Simulation summary

Crystal, Space group, Case, Theory, Remark, Result, measured
MgIn2SnAs4, I-42m, -, DFT-HSE06, -, calculated widest band gap in the vicinity of the Fermi level 0.851 eV; calculated occupied-unoccupied gap 0.851 eV, -
Cs3SO4F, P-43m, "substitutional Cl impurity at the F site (Cl_F), 1-in-4 replacement", DFT-HSE06, -, calculated widest band gap in the vicinity of the Fermi level 6.045 eV; calculated occupied-unoccupied gap 6.045 eV, -
magnesium acetylide (MgC2), P4_2/mnm, "substitutional Cl impurity at the Mg site (Cl_Mg), 1-in-16 replacement", DFT-HSE06, -, calculated widest band gap in the vicinity of the Fermi level 1.717 eV; calculated occupied-unoccupied gap 1.354 eV; total magnetic moment per cell 1 μB; maximum local spin moment 0.324 μB, -
Ba2CdBi2, Cmc2_1, -, DFT-HSE06, -, calculated widest band gap in the vicinity of the Fermi level 0.496 eV; calculated occupied-unoccupied gap 0.496 eV, -
Mg2SiO4, Cmc21, "Ga substituting for Si, 1 in 6", DFT-PBEsol, -, calculated widest band gap in the vicinity of the Fermi level 4.544 eV; calculated occupied-unoccupied gap 0.000 eV, "undoped Mg2SiO4 (forsterite, Pnma): band gap = 8.7 eV (300 K, normal-incidence specular reflectance)"
Sb2Se2Te, R-3m, "substitutional vanadium impurity at the Sb site, 1-in-14 replacement", DFT-r2SCAN, -, calculated widest band gap in the vicinity of the Fermi level 0.406 eV; calculated occupied-unoccupied gap 0.039 eV, -
La2MoO6, I4_1/acd, "substitutional Ru impurity at the Mo site (Ru_Mo), 1-in-4 replacement", DD-PBE0, -, calculated widest band gap in the vicinity of the Fermi level 2.954 eV; calculated occupied-unoccupied gap 2.954 eV; total magnetic moment per cell 2 μB; maximum local spin moment 1.157 μB, "La2MoO6 (I41/acd): optical gap = 3.65 eV (at an unstated temperature, by reflection spectroscopy, on a powder)"
strontium aluminate (SrAl2O4), Ama2, "substitutional N impurity at the O site (N_O) (site 1 of 3), 12.5% N-doped", DFT-HSE06, -, calculated widest band gap in the vicinity of the Fermi level 2.507 eV; calculated occupied-unoccupied gap 2.507 eV; total magnetic moment per cell 1 μB; maximum local spin moment 0.627 μB, undoped SrAl2O4 (P21): optical gap = 6.5 eV (onset of fundamental absorption in VUV spectra)
cesium cadmium bromide (CsCdBr3), P6_3/mmc, "substitutional Zn impurity at the Cd site (Zn_Cd), 1-in-12 replacement", DFT-HSE06, -, calculated widest band gap in the vicinity of the Fermi level 4.183 eV; calculated occupied-unoccupied gap 4.183 eV, undoped CsCdBr3 (P63/mmc): optical gap = 4.1 eV (experimental value quoted from earlier work)
Al2BiSbO8, Cmmm, "substitutional Ga impurity at the Al site (Ga_Al), 1-in-4 replacement", r²SCANh, doubtful, calculated widest band gap in the vicinity of the Fermi level 1.748 eV, -
α′-aluminum hydride, -, -, DFT-r2SCAN, -, calculated widest band gap in the vicinity of the Fermi level 3.589 eV; calculated occupied-unoccupied gap 3.589 eV, "AlH3 (R-3c): optical gap = 3.72 eV (powder, UV-vis diffuse reflectance absorption edge)"
PdSe2, P21/c, -, DFT-HSE06, -, calculated widest band gap in the vicinity of the Fermi level 0.584 eV; calculated occupied-unoccupied gap 0.584 eV, PdSe2 (Pbca): band gap = 0.4 eV (thermal gap)
ordered KNa0.5Li0.5Te, P-4m2, -, evGW0@PBEsol, -, calculated widest band gap in the vicinity of the Fermi level 3.393 eV; calculated occupied-unoccupied gap 3.393 eV, -
2H-tin disulfide, P-3m1, -, HSEsol, -, calculated widest band gap in the vicinity of the Fermi level 2.292 eV; calculated occupied-unoccupied gap 2.292 eV, "band gap = 2.22 eV (hexagonal, 300 K)"
YScCu2O2Se2, P4mm, -, DFT-HSE06, -, calculated widest band gap in the vicinity of the Fermi level 2.188 eV; calculated occupied-unoccupied gap 2.188 eV, -
calcium indate (CaIn2O4), Cmcm, "neutral O-site vacancy (V_O) (next to 2 Ca and 3 In), 28-atom supercell", DFT-PBEsol, -, calculated widest band gap in the vicinity of the Fermi level 0.811 eV; calculated occupied-unoccupied gap 0.654 eV, "undoped CaIn2O4 (orthorhombic, Pnma): band gap = 3.88 eV (powder, diffuse reflectance)"